DFT results

Formula & Space group & Case & Functional & Remark & Highest zone-center phonon frequency [cm-1] & observed \\
\hline
tetragonal Zr2Ge & I4/mcm & - & PET-OMat-S (machine-learned potential) & without LO-TO splitting & 246 & - \\
bixbyite In2O3 & - & (001)-plane biaxial strain: +1.2% & r2SCAN & without LO-TO splitting & 610 & In2O3 (Ia-3): highest zone-centre phonon = 636 cm⁻¹ (at 10 K, by Raman spectroscopy, on a single crystal) \\
monoclinic NiZn5O6 & C2/m & - & r2SCAN & without LO-TO splitting & 529 & - \\
rhombohedral ZnHg2Mg2S5 & R3m & same cell size and shape as Cd2Hg2ZnS5 & r2SCAN & without LO-TO splitting & 374 & - \\
orthorhombic RuB2 & - & applied [001]–[100] shear of +2.25% & PBEsol & without LO-TO splitting & 836 & - \\
tetragonal Zr2ScSi & I-4m2 & - & r2SCAN & without LO-TO splitting & 259 & - \\
L12 FePd3 & Pm-3m & at 5 GPa & HSE06 & without LO-TO splitting & 233 & - \\
tetragonal CuBa3N2O & P4/mmm & - & LDA & without LO-TO splitting & 675 & - \\
cubic ZnAuZrMg & F-43m & same cell size and shape as MgZrAuAg & r2SCAN & without LO-TO splitting & 231 & - \\
orthorhombic PbZn2O4 & Cmmm & - & MACE-MPA-0 (machine-learned potential) & without LO-TO splitting & 548 & - \\
monoclinic AlIn2YN4 & Pm & - & r2SCAN & without LO-TO splitting & 692 & - \\
Ag2HgSnS4 & I-42m & - & r2SCAN & without LO-TO splitting & 335 & - \\